First-principles data

Ge4Hf3Pd4Zr (Cm, monoclinic), +1% uniaxial strain along [100] / PET-OMat-S (machine-learned potential) / atomic volume 17.8 Å3/atom
cubic antiperovskite Ca3GeO (Pm-3m, cubic), at 3 GPa / PBEsol / atomic volume 19.6 Å3/atom; vs measured: Ca3GeO (Pm-3m) at ambient pressure: volume 21.14 Å³/atom (diffraction)
BaMg2LaFe (P4/mmm), Pmmm order / PET-OMat-S (machine-learned potential) / atomic volume 28.8 Å3/atom
HgMgSe3TeZn2 (Cm, monoclinic), Cm order with 67% unlike pairs / PET-OMAD-S+D3(BJ) (machine-learned potential) / atomic volume 25.3 Å3/atom
Na3P (Pm-3m, cubic) / revTPSS / atomic volume 41.9 Å3/atom; vs measured: Na3P (P63/mmc): volume 23.32 Å³/atom (165 K, diffraction)
Mo5Ru2 (C2/m) / PBEsol / atomic volume 14.9 Å3/atom
HgIrS4 (P2/m, monoclinic) / PBEsol / atomic volume 18.9 Å3/atom
AlAu5 (P4/mmm, tetragonal) / PBEsol / atomic volume 16.7 Å3/atom
Pb4S2SeTe (R3m, rhombohedral), R3m order with 20% unlike pairs / PBEsol / atomic volume 28.1 Å3/atom
FeO6RuSb2 (Cm, monoclinic), -1.5% uniaxial strain along [100] / CHGNet 0.3.0 (machine-learned potential) (remark: doubtful: it relaxed to a cell whose proportions differ from the given one's by over 8%) / atomic volume 14.5 Å3/atom
bromoform (CHBr3) (P63), at 2 GPa / HSE06+D3 / atomic volume 21.6 Å3/atom
C4OTi5 (R-3m, rhombohedral) / r2SCAN / atomic volume 10.1 Å3/atom
Ni3Cu7 (C2/m), +1% biaxial strain in the (010) plane / PBEsol / atomic volume 11.1 Å3/atom
CdPb3Se4 (P4/mmm, tetragonal), -1% biaxial strain in the (100) plane / r2SCAN / atomic volume 27.7 Å3/atom
alpha-O7V2Zn2 (C2/c, monoclinic) / r2SCAN / atomic volume 13.2 Å3/atom; vs measured: O7V2Zn2 (C2/m): volume 12.71 Å³/atom (diffraction)
CuGdOSe (P4/nmm, tetragonal) / PBEsol / atomic volume 16.1 Å3/atom
ClCsO2 (Cmcm, orthorhombic), +3% biaxial strain in the (100) plane / PET-OMat-S (machine-learned potential) / atomic volume 25.8 Å3/atom
CoSnTe (P21/c, monoclinic) / r2SCAN / atomic volume 20.5 Å3/atom
CdO3Zr (Pnma, orthorhombic), at 5 GPa / PET-OMAD-S (machine-learned potential) / atomic volume 12.2 Å3/atom
CoIrNb2 (Pmn21, orthorhombic) / r2SCAN / atomic volume 15.3 Å3/atom
AlH6La (R-3m, rhombohedral) / r2SCAN / atomic volume 9.5 Å3/atom
AgF5Mg2 (Cmcm, orthorhombic), -2% biaxial strain in the (001) plane / HISS+SOC / atomic volume 12.3 Å3/atom
F5In2OW (I4mm, tetragonal) / PBEsol / atomic volume 18.2 Å3/atom
Ag4In3Ni (P2/m, monoclinic) / PET-OMat-S (machine-learned potential) / atomic volume 19.1 Å3/atom
AgAuO4Sr2 (C2/m, monoclinic) / r2SCAN / atomic volume 15.7 Å3/atom
BaFeLaO6Ru (P-421m, tetragonal) / PBEsol / atomic volume 12.0 Å3/atom
Br5Cs2IMo (I4mm, tetragonal) / SevenNet-l3i5 (machine-learned potential) / atomic volume 39.3 Å3/atom
Pb3Se3Sn2Te2 (R-3m, rhombohedral) / PET-OMat-S (machine-learned potential) / atomic volume 31.2 Å3/atom
Cu3La2Sn6 (I4mm, tetragonal) / PBEsol / atomic volume 23.2 Å3/atom
Hf3Rh4Si4Ti (Pm, monoclinic) / r2SCAN / atomic volume 15.3 Å3/atom
NiO6SSr (P312, trigonal), -0.5% biaxial strain in the (0001) plane / HSE06 / atomic volume 11.2 Å3/atom
GaHgIr2 (P42/mmc, tetragonal) / PET-OMAD-S (machine-learned potential) / atomic volume 15.3 Å3/atom